Calculated properties

| Crystal | Space group | experiment | Method | Remark | Highest phonon wavenumber at q = 0 (without LO–TO splitting) [cm-1] |
|---|---|---|---|---|---|
| MoBO3 | R-3c, No. 167 | - | r2SCAN+U | without LO-TO splitting | 1267 |
| BaCdTe2 | P3m1 | - | r2SCAN+rVV10 | without LO-TO splitting | 173 |
| HgZnSi2As3P | P1, No. 1 | - | r2SCANh | without LO-TO splitting | 464 |
| Na3CaFe2(PO4)3 | R-3c | - | r2SCAN+U | without LO-TO splitting | 1138 |
| Rb4Mn3ZrO2F10 | P4/mmm | - | PBEsol+U | without LO-TO splitting | 463 |
| KNa2AgAu2Se3 | C2/m, No. 12 | - | r2SCANh | without LO-TO splitting | 244 |
| MnVO3 | Cc, No. 9 | - | r2SCAN+U | without LO-TO splitting | 731 |
| InGeSiP | Pmc2_1, No. 26 | - | r2SCAN+rVV10 | without LO-TO splitting | 473 |
| Na2NiC4 | C2/m, No. 12 | - | HSE06 | without LO-TO splitting | 2035 |
| TiWO5 | P4/n, No. 85 | - | r2SCAN+U | without LO-TO splitting | 1029 |
| La2YTa3O12 | C2/c, No. 15 | - | r2SCAN | without LO-TO splitting | 809 |
| Ga4SbAs3 | P-43m, No. 215 | - | r2SCAN+rVV10 | without LO-TO splitting | 256 |
| CaTiO3 | Pna2_1, No. 33 | - | r2SCAN | without LO-TO splitting | 831 |
| ScAlN2 | Pna2_1, No. 33 | - | r2SCAN | without LO-TO splitting | 746 |
| Cs6Lu8O12(O2)3 | P-1 | - | r2SCAN | without LO-TO splitting | 886 |
| LiGdTi2O6 | Cmc2_1, No. 36 | - | r2SCAN | without LO-TO splitting | 831 |
| monoclinic tridymite (SiO2) | Cc, No. 9 | SiO2 (rutile (stishovite), P42/mnm): highest zone-centre phonon 967 cm⁻¹ (Raman scattering) | r2SCAN | without LO-TO splitting | 1265 |
| Li2ZnSeS | P3m1, No. 156 | - | r2SCAN | without LO-TO splitting | 414 |
| LiTiOF3 | Pc, No. 7 | - | r2SCANh | without LO-TO splitting | 898 |
| BaTiOF4 | C2 | - | r2SCANh | without LO-TO splitting | 761 |
| IrTa3O9 | P6_3, No. 173 | - | r2SCANh | without LO-TO splitting | 913 |
| FeMoO3 | R-3, No. 148 | - | r2SCAN+U | without LO-TO splitting | 652 |
| CsLuSnS4 | P-1, No. 2 | - | HSEsol | without LO-TO splitting | 312 |
| MgGa(CN2)2(OH) | P1, No. 1 | - | r2SCANh | without LO-TO splitting | 3851 |
| LiGaTiGeO6 | P1, No. 1 | - | r2SCAN | without LO-TO splitting | 759 |
| TlScZr3Ti4O16 | P1, No. 1 | - | r2SCANh | without LO-TO splitting | 800 |
| Na3(CN2)(N3) | Pm-3m, No. 221 | - | r2SCAN | without LO-TO splitting | 2107 |
| FeV3O8 | Amm2, No. 38 | - | r2SCAN+U | without LO-TO splitting | 857 |
| Nd2Zr3O9 | P-1, No. 2 | - | r2SCAN | without LO-TO splitting | 774 |
| Na3Li2Cu3Ti4O12 | P-1, No. 2 | - | r2SCAN+U | without LO-TO splitting | 747 |
| NaCaPbInSe4 | Imma, No. 74 | - | r2SCAN | without LO-TO splitting | 220 |
| Bi2CdTe4 | R-3m | - | r2SCAN+rVV10 | without LO-TO splitting | 146 |